Formula, Symmetry, Case, measured, Theory, Remark, net magnetization [μ_B/atom]
WRuCoNi, Pmmm, -, -, OFR2, -, 0.21
EuFeCoP2, I-4m2, -, -, r2SCAN, -, 1.42
FeCo3Pt2, P2/m, -, -, PBEsol, -, 1.42
LaNiO2, P4/mmm, -3% isotropic strain within the (100) plane, -, r2SCAN, -, 0.23
Cu3Au-type PtNi3, -, "under biaxial strain of +1.5% in the (001) plane, other dimensions fixed", "unstrained PtNi3 (Cu3Au type (L1_2), ordered, Pm-3m): saturation moment per atom 0.38 μB (annealed, ordered; extrapolated to 0 K)", r2SCAN, -, 0.73
Sc2Mn2Ni3Rh, Fmmm, -, -, optB86b-vdW, -, 1.05
MnPtO4, I4_1md, -, -, r2SCAN, not the ground state, 0.50
Ta2Ti2CN3, P3m1, -, -, PBEsol, -, 0.09
MnGa4, Im-3m, -1% biaxial strain in the (111) plane, -, r2SCAN, -, 0.00
Mn7S3Te4, Imm2, -, -, r2SCAN+rVV10, not the ground state, 2.50
CoPdNi4, P3m1, uniaxial strain ε = +2.4% along [11-20], -, PBEsol, -, 0.76
Ba2Au2CoO2Se2, I4/mmm, using the Ba2Ag2CoO2Se2 cell parameters, -, HSE06, -, 0.33
TiNiIrSn, I-4m2, -, -, LDA, -, 0.00
TbCu2Al3, P6/mmm, -, -, HISS, -, 1.03
Mg6NbV2Pb3, C2/m, using the Mg6Ti2NbPb3 cell parameters, -, r2SCAN+rVV10, -, 0.32
Fe3Co4Ge, P4/mmm, at a pressure of 8 GPa, -, LDA, -, 1.71
Ni3Pd, Fmmm, -, "Ni0.75Pd0.25 (alloy, Fm-3m): saturation moment per atom 0.59 μB", r2SCAN+rVV10, -, 0.68
YTiPdCu, F-43m, -, -, PBEsol, -, 0.18
Zr2Cu3Si, R-3m, on the lattice of Zr2Rh3Si, -, r2SCAN, -, 0.36
elpasolite K2NaCuF6, -, -, -, r2SCAN, -, 0.20
Cu2MoBr6, R-3, +2.4% isotropic strain within the (0001) plane, -, rVV10, -, 0.22
EuCuCoP2, I-4m2, -, -, r2SCAN, -, 1.53
TiWCrC3, P3m1, on the lattice of TiWTaC3, -, PBEsol, -, 0.32
ZrMo3S5Te3, P3m1, -, -, HSE06+D3(BJ), -, 0.07